| Compound | Symmetry | Case | measured | Functional | Remark | Result |
|---|---|---|---|---|---|---|
| body-centered tetragonal In | - | - | volume = 25.49 Å³/atom (diffraction) | DFT-LDA | - | volume 24.9 Å³/atom |
| delta-NbH2 | - | +2.4% strain along [001], no Poisson relaxation | - | PET-OMat-S (machine-learned potential) | without LO-TO splitting | top zone-centre optical mode 1264 1/cm |
| 8H-SiC | - | input structure: variant 2 in space group P63mc | SiC (6H, P63mc): thermal conductivity = 273 W/(m K) (single crystal, along c, 300 K, semi-insulating); SiC (phase not stated): thermal conductivity = 4.9 W/(cm K) (300 K) | GGA-PBEsol | doubtful: the k-mesh, or the interpolation on it, may be too coarse | isotropic average of the lattice thermal conductivity tensor at 300 K 343.4 W/(m·K); c-axis κ_lat at 300 K 253.3 W/(m·K); orientation-averaged phonon thermal conductivity at 300 K for isotopically pure material 389.0 W/(m·K) |
| zinc-blende ZnO | - | uniaxial strain ε = +2.4% along [110] | unstrained ZnO (wurtzite, P63mc): electron mass = 0.24 m_e | r²SCAN | - | electron effective mass m* 0.18 m₀ |
| cubic Na4ICl3 | Pm-3m | - | - | PW91 | doubtful: it includes the strain energy of another functional's geometry | ΔH_mix relative to NaCl (Fm-3m) and NaI (Fm-3m) 51.85 meV atom⁻¹ |
| tetragonal CdZnS2 | P-4m2 | using the CdZnSe2 cell parameters | - | PBEsol0 | - | computed energy gap 2.71 eV |
| rock-salt SrO | - | (001)-plane biaxial strain: +2.25% | - | GLLB-SC | doubtful | directionally averaged hole effective mass (harmonic mean) 1.143 m₀ |
| trigonal AgSn | P-3m1 | - | - | r²SCAN | doubtful | Fermi-surface average of vF 10.68 10⁵ m/s |
| tetragonal TiAl2Ru3 | P4/mmm | - | - | MACE-MPA-0 (machine-learned potential) | without LO-TO splitting | top zone-centre optical mode 319 1/cm |
| trigonal TaTiMoP3 | P3m1 | - | - | r²SCAN | - | c33 390.6 GPa; c44 174.9 GPa; polarization-averaged intraband plasma energy 2.048 eV; ωp (basal plane) 1.934 eV; intraband plasma frequency ωp (E ∥ c) 2.259 eV; ⟨ρλ⟩ (orientational average) 30.29 10⁻¹⁶ Ω m² |
| zinc-blende GaSb | F-43m | under 4 GPa | GaSb (zincblende, F-43m) at ambient pressure: band gap = 0.7 eV (300 K) | r2SCAN+D4 | - | computed minimum direct energy gap 0.979 eV |
| cubic MgAl | Fd-3m | using the LiAl cell parameters | - | DFT-LDA | doubtful | Fermi-surface average of vF 10.39 10⁵ m/s |